## orthorhombic Bi₂ZnB₂O₇ [Pba2]
optB86b-vdW results
formation energy: -1.9 eV per atom

## La2O2(SO4) [C2/c]
r2SCAN+D3 results
formation energy: -3.0 eV per atom

## tetragonal HoAu₂ [I4/mmm]
r2SCANh results
formation energy: -1.0 eV per atom

## fluorite TbO₂, 4f electrons treated as valence
PBEsol+U results
formation energy: -2.8 eV per atom
expt.: formation enthalpy -971.5 kJ/mol, or -3.356 eV/atom (298 K)

## Heusler Ni₂ZrAl, structure from r2SCAN relaxation
RPA results
remark: from hcp Zr
formation energy: -0.6 eV per atom

## monoclinic Li₂In₂GeSe₆ [Cc]
BLYP results
formation energy: -0.7 eV per atom

## cubic Laves phase HfV₂
r2SCAN+rVV10, corrected for spin-orbit coupling results
formation energy: 0.0 eV per atom

## KTP-type KTiO(AsO₄)
PBE+D3 results
formation energy: -2.2 eV per atom

## andradite (Ca₃Fe₂Si₃O₁₂)
r2SCAN+D3 results
formation energy: -2.9 eV per atom
expt.: formation enthalpy -5770 kJ/mol (andradite, 298 K, optimized from reaction equilibria, phase equilibria)

## AlB2-type ScB₂ [P6/mmm], structure from r2SCAN relaxation
RPA results
formation energy: -0.9 eV per atom
expt.: formation enthalpy -307 kJ/mol (298 K, solute-solvent drop calorimetry)

## rock-salt VN [Fm-3m]
PBE results
formation energy: -1.0 eV per atom
expt.: formation enthalpy -52 kcal/mol (298 K)

## C54 TiSi₂
BEEF-vdW results
formation energy: -0.5 eV per atom
expt.: formation enthalpy -160 kJ/mol (mass spectrometry)

## antigorite m = 17 (Mg₄₈Si₃₄O₈₅(OH)₆₂)
r2SCAN+D3 results
formation energy: -2.5 eV per atom
expt.: formation enthalpy -71425 kJ/mol (antigorite, 298.15 K)

## L12-ordered Mn₃Ir
vdW-DF3-opt2 results
formation energy: -0.2 eV per atom

## RbTiO(PO4) [Pna21]
revTPSS results
formation energy: -2.6 eV per atom

## cubic Ca₃Al₂Si₃O₁₂ [Ia-3d]
vdW-DF3-opt2 results
formation energy: -3.3 eV per atom
expt.: formation enthalpy -6636.5 kJ/mol (grossular, 298 K, derived from experimental results)